With DFT-r2SCAN, we obtain for Ba2YNiPO3 (P4/nmm) a mass density of 5.59 g/cm³, an energy above the convex hull of competing phases of 59 meV/atom, an E<sub>coh</sub> of 5.59 eV per atom and a DOS(E<sub>F</sub>) of 0.17 per eV per atom.
With DFT-r2SCAN, we obtain for Mn3Co4Ge (I4/mmm) a formation energy of -0.15 eV per atom.
Calculations on CaGd<sub>4</sub>O<sub>7</sub> (P-1) with DFT-HSE06 (remark: the magnetic order is undecided) yield a net spin moment of 0.29 μB per atom.
With the study of a defect (r²SCAN, against HSE06's band edges), we obtain for Ni<sub>i</sub> in Ti<sub>3</sub>W<sub>2</sub>O<sub>12</sub> (Pbcn) a defect formation energy at mid-gap under the most favorable growth conditions of -1.11 eV and an interstitial E<sub>f</sub> at E<sub>F</sub> = E<sub>g</sub>/2 (elemental chemical potential) of -1.52 eV.
Calculations on the (40-1) surface of Sr2Sc2O5 (C2/m) with DFT-r2SCAN (remark: perhaps lowered by a distortion) yield a surface energy of 0.91 J/m^2.
Calculations on CrTi<sub>3</sub>Se<sub>8</sub> (R-3m) with r²SCAN+rVV10 yield a sliding barrier ΔE<sub>slide</sub> of 2.93 meV/Å^2 and an interlayer sliding barrier (at the harder gap if there are two) of 2.93 meV/Å^2.
Calculations on Fe<sub>4</sub>Pt<sub>5</sub>Zn (C2/m) with DFT-r2SCAN yield a formation energy of -0.38 eV per atom.
With r²SCAN+rVV10, we obtain for a (010) slab of GeSeS (I2<sub>1</sub>2<sub>1</sub>2<sub>1</sub>) a surface energy of 0.61 J/m^2.
With DFT-r2SCAN, we obtain for Hf<sub>3</sub>NbCo<sub>8</sub> (R3m) a formation energy of -0.20 eV per atom.
With DFT-r2SCAN, we obtain for a (111)-oriented SrLaMgRuO6 surface (Pc, No. 7) a surface energy of 1.41 J/m^2.
Calculations on Fe5Ni2 (I4/mmm) with DFT-r2SCAN yield an atomic volume of 11.6 Å³/atom.
Calculations on stibioclaudetite (SbAsO3) (P21/c) with r²SCAN+D4 yield an atomic volume of 16.1 Å³/atom. In the lab, SbAsO3 (P21/c) shows a volume of 16.33 Å³/atom (diffraction).
Calculations on Fe13Pb3 (Pm-3m) with DFT-r2SCAN yield an atomic volume of 14.1 Å³/atom.
With r²SCAN+rVV10, we obtain for the (0001) surface of CrGeTe3 (R-3) a VBM depth below vacuum of 5.24 eV.
Calculations on a (112) slab of Pd<sub>5</sub>TlAs (P4/mmm) with DFT-r2SCAN (remark: on (112), with the saddle 0.72 eV below the gas) yield a r2SCAN H<sub>2</sub>S(g) dissociative chemisorption barrier of 0.00 eV.
Calculations on CuCdAlTe<sub>3</sub> (I-42d) with DFT-HSE06 yield a calculated smallest direct band-gap energy E<sub>g</sub>,dir of 1.89 eV and a calculated E<sub>g</sub>^SOC of 1.64 eV.